We ran DFT (PBEsol) on a (001)-cut slab of HNi (about 11 Å thick) and found that its unit cell dimension a is 2.595 angstrom and its thickness t measured between outermost atomic centres is 9.524 angstrom.

We ran DFT (PBEsol) on C5Ta4V [R-3m] and found that its unit cell dimension a is 3.109 angstrom and its lattice parameter c is 37.75 angstrom.

When MnP-type PtSi is calculated with DFT (PBE), the unit cell dimension a is 5.658 angstrom, the length of lattice vector b is 3.635 angstrom, the lattice parameter c is 5.978 angstrom, the volumetric mass density is 12.06 g cm⁻³, the average distance from each atom to its closest neighbor is 2.437 angstrom and the separation of the closest pair of atoms is 2.437 angstrom. In experiments on PtSi (Pnma), a = 5.93 Å (oP8, on the paper's own axes) and the density is 12.394 g/cm³ (MnP type, X-ray density).

When Zn substituting for Ga (site 2 of 4) in InGa4PAs4 [Cm] (12.5% Zn) is calculated with DFT (PBE), the unit cell dimension a is 13.54 angstrom, the length of lattice vector b is 4.049 angstrom, the lattice parameter c is 10.04 angstrom, the average of the 4 shortest interatomic distances from the doping site is 2.444 angstrom and the relative change in volume per atom is -0.524 %.

We ran DFT (PBEsol) on La2CCl [R-3m] and found that its unit cell dimension a is 3.813 angstrom, its lattice parameter c is 21.60 angstrom, its volumetric mass density is 5.960 g cm⁻³, its average distance from each atom to its closest neighbor is 2.739 angstrom and its separation of the closest pair of atoms is 2.618 angstrom. In experiments on La2CCl (R-3m), a = 3.878, c = 21.691 Å (diffraction).

When an In_{Hg} center in defect chalcopyrite Ga2HgS4 [I-4] (1 in 5) is calculated with DFT (PBE), the unit cell dimension a is 5.708 angstrom, the lattice parameter c is 10.34 angstrom, the average of the 4 shortest interatomic distances from the doping site is 2.584 angstrom and the relative change in volume per atom is 1.593 %.

When a Ba_{Na} center in monoclinic HNaO [P21/m] (25% Ba) is calculated with DFT (r2SCAN), the unit cell dimension a is 3.677 angstrom, the length of lattice vector b is 3.678 angstrom, the lattice parameter c is 7.593 angstrom, the average of the 11 shortest interatomic distances from the doping site is 2.818 angstrom and the relative change in volume per atom is 62.01 %.

We ran DFT (PBEsol) on a Mg_{Cu} center in Cu2O [P42/nnm] (under -1.5% of biaxial strain in the (001) plane, 1 in 16) and found that its unit cell dimension a is 4.169 angstrom, its lattice parameter c is 4.405 angstrom, its average of the 2 shortest interatomic distances from the doping site is 1.915 angstrom and its relative change in volume per atom is 2.057 %.

When a Si_{Sb} center in paraelectric ISSb (1 in 8) is calculated with r2SCAN+D3(BJ), the unit cell dimension a is 8.665 angstrom, the length of lattice vector b is 4.065 angstrom, the lattice parameter c is 10.28 angstrom, the average of the 3 shortest interatomic distances from the doping site is 2.181 angstrom and the relative change in volume per atom is 0.112 %.

We ran DFT-LDA on 6H-SZn and found that its unit cell dimension a is 3.743 angstrom, its lattice parameter c is 18.38 angstrom, its volumetric mass density is 4.353 g cm⁻³, its average distance from each atom to its closest neighbor is 2.293 angstrom and its separation of the closest pair of atoms is 2.293 angstrom. Measurements on it find a = 3.82, c = 18.71 Å (6H) and a density of 4.099 g/cm³ (6H).

When Mn substituting for V in TiVGe4 [F222] (1 in 6) is calculated with DFT (r2SCAN) (remark: doubtful), the unit cell dimension a is 4.945 angstrom, the length of lattice vector b is 8.533 angstrom, the lattice parameter c is 8.680 angstrom, the average of the 10 shortest interatomic distances from the doping site is 2.773 angstrom and the relative change in volume per atom is 0.862 %.

When Al substituting for Ir in IrSi [P213] (1 in 16) is calculated with DFT (PBEsol), the unit cell dimension a is 4.750 angstrom, the average of the 13 shortest interatomic distances from the doping site is 2.732 angstrom and the relative change in volume per atom is 1.303 %.

When Mg substituting for In (site 1 of 5) in In5AlP3As3 [P3m1] (1 in 15) is calculated with DFT (PBEsol), the unit cell dimension a is 4.173 angstrom, the lattice parameter c is 20.46 angstrom, the average of the 4 shortest interatomic distances from the doping site is 2.523 angstrom and the relative change in volume per atom is -0.331 %.

We ran DFT (PBE) on MoSi4W [Pmmn] and found that its unit cell dimension a is 3.223 angstrom, its length of lattice vector b is 7.868 angstrom, its lattice parameter c is 6.450 angstrom, its volumetric mass density is 7.963 g cm⁻³, its average distance from each atom to its closest neighbor is 2.606 angstrom and its separation of the closest pair of atoms is 2.597 angstrom.

We ran DFT (PBE) on HfO2 [P42/nmc] and found that its unit cell dimension a is 3.589 angstrom, its lattice parameter c is 5.229 angstrom, its volumetric mass density is 10.38 g cm⁻³, its average distance from each atom to its closest neighbor is 2.064 angstrom and its separation of the closest pair of atoms is 2.064 angstrom. Experimentally, HfO2 (phase not stated) has a density of 10.2 g/cm³.

When CsCl-type AlCo is calculated with DFT (PBE), the unit cell dimension a is 2.852 angstrom. In experiments on AlCo (Pm-3m), a = 2.85 Å (CsCl type).